compound & symmetry & system & functional & result & expt. \\
\hline
In4Ga2Se5S & - & atomically thin sheet & GGA-PBEsol & lattice parameter a 3.877 Å; length of lattice vector b 20.18 Å; vertical distance between the top and bottom atoms 5.339 Å & - \\
Sn2GeSi & P3m1 & - & r²SCAN & lattice parameter a 4.246 Å; c 7.157 Å; theoretical density 5.024 g/cm3; mean distance to the closest neighbouring atom 2.587 Å; average bond length from Si to its 4 closest atoms 2.560 Å & - \\
Zr2TiN3 & P-3m1 & F dopant on a N site (next to 3 Ti and 3 Zr), 8.33% F doping & GGA-PBEsol & lattice parameter a 3.166 Å; c 7.690 Å; average distance from the impurity site to the 6 nearest atoms 2.369 Å; lattice volume change on a per-atom basis 1.421 % & - \\
Ga6PAs3Sb2 & P3m1 & - & GGA-PBE & lattice parameter a 4.137 Å; c 20.47 Å & - \\
CaF2 & I4/mmm & ε_biaxial = +1%, strain plane (001) & GGA-PBE & lattice parameter a 3.939 Å; c 5.477 Å & - \\
SnSiGe2 & Pm & - & GGA-PBE & lattice parameter a 7.252 Å; length of lattice vector b 4.167 Å; c 10.19 Å & - \\
TiIrO4 & - & (100) film, about 10 Å thick ({110} on the underlying tetragonal axes) & LDA & lattice parameter a 3.037 Å; length of lattice vector b 6.383 Å; mean distance to the closest neighbouring atom 1.905 Å; vertical distance between the top and bottom atoms 8.706 Å & - \\
VO2 & - & (100)-cut slab, roughly 9 angstroms thick & GGA-PBE & lattice parameter a 2.843 Å; length of lattice vector b 4.588 Å; mean distance to the closest neighbouring atom 1.840 Å; vertical distance between the top and bottom atoms 8.830 Å & - \\
rock-salt SnSb & Fm-3m & As substituting for Sn, 1 in 16 & r²SCAN & lattice parameter a 6.135 Å; average distance from the impurity site to the 6 nearest atoms 3.009 Å; lattice volume change on a per-atom basis -0.153 % & - \\
CsO3Cl & R3m & - & GGA-PBE & lattice parameter a 6.482 Å; theoretical density 3.333 g/cm3; mean distance to the closest neighbouring atom 1.869 Å; average bond length from Cs to its 9 closest atoms 3.325 Å & a = 6.424, c = 8.254 Å (298 K, diffraction), density = 3.626 g/cm³ (293 K) \\
VSnSe4 & P2/m & - & PBE+D3(BJ) & lattice parameter a 5.684 Å; length of lattice vector b 3.559 Å; c 6.646 Å; theoretical density 6.000 g/cm3; mean distance to the closest neighbouring atom 2.539 Å; cell angle beta (conventional cell) 91.74 deg & - \\
NbMoS2Se2 & P-6m2 & - & PBE+D3(BJ) & lattice parameter a 3.290 Å; c 12.22 Å & - \\
WMo2 & P-3m1 & - & LDA & lattice parameter a 4.412 Å; c 2.700 Å; theoretical density 13.71 g/cm3; mean distance to the closest neighbouring atom 2.699 Å; shortest nearest-neighbor distance 2.699 Å & - \\
ZrAl3-type Pd3Tl & I4/mmm & Pb substituting for Tl, 12.5% Pb & GGA-PBEsol & lattice parameter a 4.103 Å; c 15.35 Å; average distance from the impurity site to the 12 nearest atoms 2.843 Å; lattice volume change on a per-atom basis 0.215 % & - \\
LaPt2Si2 & P4/nmm & Pd substituting for Pt (4-fold site), 25% Pd & GGA-PBE & lattice parameter a 4.324 Å; c 9.885 Å; average distance from the impurity site to the 4 nearest atoms 2.511 Å; lattice volume change on a per-atom basis 0.069 % & - \\
O3-NaRhO2 & R-3m & Mg substituting for Na, under -3% of biaxial strain in the (0001) plane, 14.3% Mg & GGA-PBEsol & lattice parameter a 3.028 Å; c 15.54 Å; average distance from the impurity site to the 6 nearest atoms 2.176 Å; lattice volume change on a per-atom basis -1.532 % & - \\
CuPt-ordered InGaSb2 & R3m & Sn dopant on an In site, 1 of 7 replaced & r²SCAN & lattice parameter a 4.505 Å; c 22.11 Å; average distance from the impurity site to the 4 nearest atoms 2.834 Å; lattice volume change on a per-atom basis 0.889 % & - \\
ilmenite-type NiTiO3 & - & - & GGA-PBEsol & lattice parameter a 5.006 Å; c 13.56 Å & a = 5.031, c = 13.788 Å (ilmenite, 298 K) \\
Y2C2IBr & - & Cl dopant on a Br site in a sheet, 1 of 4 replaced & GGA-PBE & lattice parameter a 3.842 Å; length of lattice vector b 7.155 Å; vertical distance between the top and bottom atoms 6.815 Å; average distance from the impurity site to the 3 nearest atoms 2.830 Å; relative change in area per atom -0.545 % & - \\
Pb2GeSn & R3m & Sb dopant on a Ge site, 14.3% Sb doping & r²SCAN & lattice parameter a 4.664 Å; c 22.91 Å; average distance from the impurity site to the 4 nearest atoms 2.994 Å; lattice volume change on a per-atom basis 1.918 % & - \\
NbWAl10 & P312 & - & GGA-PBE & lattice parameter a 4.960 Å; c 8.961 Å & - \\
GaAlP2 & R3m & -2.4% biaxial epitaxial strain on (0001), i.e. {111} referred to the cubic parent cell & GGA-PBEsol & lattice parameter a 3.765 Å; c 38.27 Å & - \\
CrCl3 & - & Ti dopant on a Cr site in a sheet, 1 of 8 replaced & GGA-PBE & lattice parameter a 6.084 Å; vertical distance between the top and bottom atoms 2.754 Å; average distance from the impurity site to the 6 nearest atoms 2.416 Å; relative change in area per atom 1.335 % & - \\
AgZn2 & P6_3/mmc & - & r²SCAN & lattice parameter a 5.087 Å; c 8.038 Å; theoretical density 8.798 g/cm3; mean distance to the closest neighbouring atom 2.616 Å; average bond length from Zn to its 6 closest atoms 2.529 Å & - \\
MgCdZnO3 & Cm & - & r²SCAN & lattice parameter a 12.30 Å; length of lattice vector b 3.344 Å; c 7.886 Å; theoretical density 5.263 g/cm3; mean distance to the closest neighbouring atom 2.003 Å; cell angle beta (conventional cell) 103.4 deg & - \\
MgCd4ZnTe6 & Cm & Sb substituting for Cd (site 4 of 4), 1 in 12 & GGA-PBE & lattice parameter a 15.31 Å; length of lattice vector b 4.618 Å; c 13.19 Å; average distance from the impurity site to the 4 nearest atoms 3.095 Å; lattice volume change on a per-atom basis 1.270 % & - \\
SnSiGeC & R3m & - & GGA-PBE & lattice parameter a 3.769 Å; c 18.55 Å; theoretical density 5.052 g/cm3; mean distance to the closest neighbouring atom 2.111 Å; average bond length from Ge to its 4 closest atoms 2.432 Å; average bond length from C to its 4 closest atoms 2.194 Å & - \\
In2PAs & P3m1 & Ge dopant on an In site (next to 1 As and 3 P), 12.5% Ge doping & GGA-PBEsol & lattice parameter a 4.223 Å; c 6.832 Å; average distance from the impurity site to the 4 nearest atoms 2.488 Å; lattice volume change on a per-atom basis -1.392 % & - \\
CaCdS2O8 & Amm2 & - & GGA-PBEsol & lattice parameter a 6.929 Å; length of lattice vector b 6.901 Å; c 6.214 Å; theoretical density 3.851 g/cm3; mean distance to the closest neighbouring atom 1.621 Å; shortest nearest-neighbor distance 1.481 Å & - \\
TiSnS4 & P-3m1 & Sc dopant on a Ti site, 1 of 4 replaced & PBE+D3(BJ) & lattice parameter a 3.570 Å; c 11.11 Å; average distance from the impurity site to the 6 nearest atoms 2.548 Å; lattice volume change on a per-atom basis 0.035 % & - \\
HfZr & - & (11-20)-cut slab, roughly 10 angstroms thick & GGA-PBE & lattice parameter a 5.124 Å; length of lattice vector b 5.573 Å; mean distance to the closest neighbouring atom 3.044 Å; vertical distance between the top and bottom atoms 7.788 Å & - \\
wurtzite CdSe & - & - & GGA-PBEsol & lattice parameter a 4.307 Å; c 7.030 Å & a = 4.3, c = 7.01 Å (wurtzite, 300 K) \\